Crystal, Symmetry, System, measured, Method, Calculated minimum direct energy gap [eV]
SnC3, "P-4m2, tetragonal", +0.8% [001] uniaxial strain, -, PBE0@PBE, 2.208
AlInGa2O6, "P-3m1, trigonal", -, -, PBEsol, 2.211
GeHfO3, I4/m, -, -, HSE06@PBE, 3.012
AlB2As3, P3m1, -, -, HSE06, 1.641
TiPtSi, "F-43m, cubic", "uniaxially strained by +1% along [001], zero transverse strain", -, B3LYP, 2.957
NBT, "P4mm, tetragonal", (001)-plane biaxial strain: +1%, "unstrained NaBiTi2O6 (alloy, R3c): band gap 3.26 eV (diffuse reflectance)", LDA, 2.264
Hf2ZrO6, "I4/mmm, tetragonal", at 12 GPa, -, revPBE, 3.825
ZrPtS4, "P2/m, monoclinic", (100)-plane biaxial strain: +0.75%, -, r2SCAN, 1.140
Ga2TeSe, R3m, at 2 GPa, "GaTe0.5Se0.5 (alloy, monoclinic, C2/m): band gap 1.8 eV (nanostructure, photoluminescence)", GW (G₀W₀@PBE), 0.918
Ag3CuCl2Br2, "R-3m, rhombohedral", at 3 GPa, -, PW91, 0.145
BiVO4, P4/nbm, -1% biaxial strain in the (001) plane, -, HSE06, 2.307
CaLaAlO4, "I4mm, tetragonal", -, -, HSE06@PBE, 5.357